1. GeSi3 (P3m1), +1.6% uniaxial strain along [0001]: DFT-PBEsol min. optical phonon freq. at Γ (imag. as negative) 86.20 cm^-1
2. ordered Ge0.5Si0.5O2 (Cmmm, No. 65), +2% [100] uniaxial strain, lateral dimensions fixed: DFT-PBE mean nearest-neighbour (NN) spacing 1.839 Å, shortest O nearest-neighbour distance 1.806 Å, longest O bond length in the first coordination shell 1.960 Å
3. rock-salt tin monoarsenide (Fm-3m, No. 225), at 1 GPa: DFT-PBEsol average volume per atom 23.0 Å3/atom
4. cubic perovskite CsCdF3 (Pm-3m), +2% biaxial strain in the (001) plane: HSE06@PBE computed E_gap 5.13 eV
5. Rb4Au7Sn2 intermetallic (R-3m, No. 166), biaxially strained by +1.5% in the (11-20) plane: DFT-PBE lattice parameter c 29.98 Å, mass per unit volume 7.779 g/cm^3, mean nearest-neighbour (NN) spacing 2.987 Å, shortest Au nearest-neighbour distance 2.659 Å, longest Au bond length in the first coordination shell 2.827 Å, (11-20) out-of-plane strain -1.701 % [expt.: unstrained Rb4Au7Sn2 (R-3m): a = 6.801, c = 29.09 Å (single crystal, single-crystal X-ray diffraction)]
6. copper tin cadmium selenide (CuSnCd2Se4) (C2/m, No. 12), at 12 GPa: DFT-r2SCAN mean density of states in a window of roughly ±0.2 eV centred on EF 0.254 states/eV per atom
7. ordered In0.8Al0.2P (R3m, No. 160), lattice parameters set to In4AlAs5 values: DFT-PBEsol directionally averaged hole effective mass (harmonic mean) 0.080 m₀
8. potassium tetrafluorochlorate(III) (I4/mcm, No. 140), lattice parameters set to KBrF4 values: DFT-PBEsol (remark: without LO-TO splitting) highest-frequency Γ mode without LO–TO splitting 549 cm^-1
9. TaNbCo4 (F-43m): DFT-PBEsol mean density of states in a window of roughly ±0.2 eV centred on EF 1.528 states/eV per atom, electron spin polarization in an energy window around EF -13.68 %, highest spin moment of any atom 0.297 μB
10. Bi4PO4I (C2/m, No. 12), biaxially strained by -0.75% in the (001) plane: SevenNet-l3i5 (machine-learned potential) average volume per atom 20.3 Å3/atom
11. molybdenum manganese boride (Mo4Mn2B) (Fd-3m, No. 227): DFT-PBE a-axis length 11.45 Å
12. ZrHfSiGe (Pm): DFT-PBEsol formation energy per atom -0.88 eV/atom
13. Co4NiSi10 (I4/mmm): PET-OMat-S (machine-learned potential) formation energy per atom -0.44 eV/atom
14. sodium tin oxide (Na2Sn2O3) (R-3m, No. 166): DFT-PBE formation energy per atom -1.36 eV/atom
15. Nb2CO (R-3m), +2% uniaxial strain along [1-100], other dimensions held: DFT-PBE mean density of states in a window of roughly ±0.2 eV centred on EF 0.300 states/eV per atom, avg. Fermi velocity vF 7.117 10⁵ m/s
16. HgMnS2 (Cm), -2.4% biaxial strain in the (001) plane, other dimensions held: DFT-PBE magnetic moment 0.00 μB/atom
17. ordered In1.5Ga0.5O3 (R3, No. 146), sheared by +4.5% between the [11-20] and [0001] axes: DFT-PBE mean nearest-neighbour (NN) spacing 2.066 Å, shortest Ga nearest-neighbour distance 1.985 Å, longest Ga bond length in the first coordination shell 2.180 Å
18. tellurium (C2/m, No. 12): optB88-vdW average volume per atom 34.1 Å3/atom [expt.: Te (P3221): volume 33.77 Å³/atom (diffraction)]
19. PtNi3GeSi3 (Pm), +2.4% biaxial strain in the (010) plane, other dimensions held: DFT-PBEsol mean nearest-neighbour (NN) spacing 2.350 Å, shortest Ge nearest-neighbour distance 2.399 Å, longest Ge bond length in the first coordination shell 2.619 Å
20. ordered SnS0.75Se1.25 (Cm, No. 8), biaxially strained by -1.5% in the (010) plane: HSE06@PBE computed E_gap 1.13 eV
21. Ge2BiSb3Te8 (C222, No. 21): PET-MAD-S 1.6 (machine-learned potential) min. optical phonon freq. at Γ (imag. as negative) -120.7 cm^-1
22. K2CdSiSe4 (I-4, No. 82), uniaxial strain ε = +0.5% along [110]: HSEsol computed E_gap 2.81 eV
23. ZrVCN (P4/mmm): PET-MAD-S 1.6 (machine-learned potential) min. optical phonon freq. at Γ (imag. as negative) -53.46 cm^-1
24. h-boron nitride (P6_3/mmc, No. 194), biaxially strained by -0.75% in the (0001) plane: GFN1-xTB (tight binding) strain energy per atom 3.584 meV atom⁻¹, average in-plane normal stress (+ tensile, − compressive) -8.460 GPa
25. hafnium titanium nitride (Hf2Ti5N7) (C2/m, No. 12), C2/m-ordered, unlike-pair fraction 43%: PET-OMat-S (machine-learned potential) total energy with respect to the C2/m configuration with 52% unlike-atom pairs -7.876 meV atom⁻¹
26. MgSe2O5 (C2/c): PBE+D3(BJ) computed smallest direct gap 3.454 eV
27. yttrium scandium indium nitride (YSc3In3N7) (R3m, No. 160): DFT-PBEsol directionally averaged hole effective mass (harmonic mean) 0.409 m₀
28. Fe2Co2Pd3Ni intermetallic (P2/m, No. 10), biaxially strained by +0.8% in the (001) plane: PW91 mean density of states in a window of roughly ±0.2 eV centred on EF 0.916 states/eV per atom, electron spin polarization in an energy window around EF -69.98 %, highest spin moment of any atom 3.076 μB, strain energy per atom 1.880 meV atom⁻¹, average in-plane normal stress (+ tensile, − compressive) 2.890 GPa
29. aluminum gallium phosphide (AlGa2P3) (Cc, No. 9): DFT (LDA) formation energy per atom -0.48 eV/atom
30. gold: RPBE average volume per atom 18.5 Å3/atom [expt.: volume 16.88 Å³/atom (293 K, diffraction)]
31. rutile titanium(IV) oxide (P4_2/mnm, No. 136), biaxially strained by -0.75% in the (001) plane: DFT-PBEsol strain energy per atom 1.602 meV atom⁻¹, average in-plane normal stress (+ tensile, − compressive) -2.843 GPa
32. RhCu3Al8 intermetallic (C2, No. 5): MACE-MPA-0 (machine-learned potential) min. optical phonon freq. at Γ (imag. as negative) 91.87 cm^-1